Calculated properties

PBEsol+DMFT run on InLi3Mn4Sn4 (space group No. 107) finished: largest lasting moment of a d shell in the paramagnet = 3.564 μB, largest instantaneous moment of a d shell = 3.701 μB
DD-r2SCANH run on orthorhombic Cd2O4Sn, +1.2% biaxial strain in the (100) plane finished: calculated band gap = 2.80 eV
mTASK run on PbSSe2TeZn3 (space group No. 8) finished: calculated smallest direct gap = 2.890 eV
DFT-LDA run on NNb2Ru (space group No. 187) finished: density of states within about 0.2 eV of the Fermi level = 0.938 states/eV per atom, mean Fermi velocity = 2.964 10⁵ m/s
PET-OMAD-S (machine-learned potential) run on ordered Ba0.5Sr0.5Te (space group No. 123), at 2 GPa finished: mean lattice thermal conductivity at 300 K = 7.423 W/(m K), lattice thermal conductivity across the c axis at 300 K = 7.866 W/(m K), lattice thermal conductivity along the c axis at 300 K = 6.537 W/(m K), mean lattice thermal conductivity at 300 K with a single isotope of each element = 7.550 W/(m K)
HSE06 hybrid DFT run on Al2CaLa (space group No. 225) (remark: without LO-TO splitting) finished: highest zone-center phonon = 224 cm-1
PET-MAD-S 1.6 (machine-learned potential) run on Zn3Te2O (space group Cmc21) finished: bulk modulus = 70 GPa
r2SCAN meta-GGA run on ZrPd (space group P4/nmm) finished: density = 8.775 g/cm³, mean distance to the nearest neighbour = 2.773 Å, lattice constant a = 3.445 Å, lattice constant c = 6.305 Å, mean distance from the Zr site to its 14 nearest neighbours = 3.133 Å
RS-DDH+SOC run on Mo2N6W (space group No. 21) finished: calculated band gap = 0.97 eV
optB86b-vdW run on S7SeSn2Ta2 (space group No. 156) (remark: doubtful: it includes the strain energy of another functional's geometry) finished: formation energy = -0.78 eV/atom
MACE-MPA-0 (machine-learned potential) run on PdRh2Zn3 (space group No. 123) finished: lowest optical phonon at the zone centre (negative if imaginary) = 97.02 cm⁻¹
HSE12s run on CuSiSr (space group No. 129), on the lattice of SrIrSi finished: calculated band gap = 0.00 eV
BEEF-vdW run on NiP4Pd3Ru4 (space group No. 215) finished: volume = 14.4 Å³/atom
HSE06 hybrid DFT run on AlAs5Ga2In2 (space group No. 44) finished: volume = 25.0 Å³/atom
GGA-PBEsol run on Mg2Pb2SSe3 (space group No. 156) (remark: without LO-TO splitting) finished: highest zone-center phonon = 331 cm-1
PET-OMat-S (machine-learned potential) run on Cu2GeMgSe4 (space group No. 121), -1.5% uniaxial strain along [001] finished: volume = 23.2 Å³/atom
RS-DDH run on Pb2MgN6C6O6 (space group R-3), on the lattice of Ba2MgN6C6O6 finished: calculated smallest direct gap = 5.744 eV
HSE06 hybrid DFT run on LiRbS2Zn (space group No. 15) finished: calculated band gap = 3.83 eV
HSE06 hybrid DFT run on SSeSnZn (space group No. 166) finished: formation energy = -0.43 eV/atom
PET-OMat-S (machine-learned potential) run on Hf2NTi (space group No. 71) finished: formation energy = -0.94 eV/atom
TM run on D03 Fe3Ga (space group Fm-3m), +6.75% shear strain between [001] and [110] finished: magnetic moment = 1.70 μB/atom
GGA-PBEsol run on Mg3Y2Zr (space group No. 123) finished: formation energy = -0.01 eV/atom
DD-RSH-CAM run on AlCu2GaTe4 (space group No. 82) finished: calculated band gap = 1.77 eV [experimental value: AlCu2GaTe4 (alloy, I-42d): band gap = 1.42 eV (nanostructure)]
GGA-PBEsol run on Sr2AlNbO6 (space group Fm-3m), +0.8% uniaxial strain along [110] (remark: without LO-TO splitting) finished: highest zone-center phonon = 834 cm-1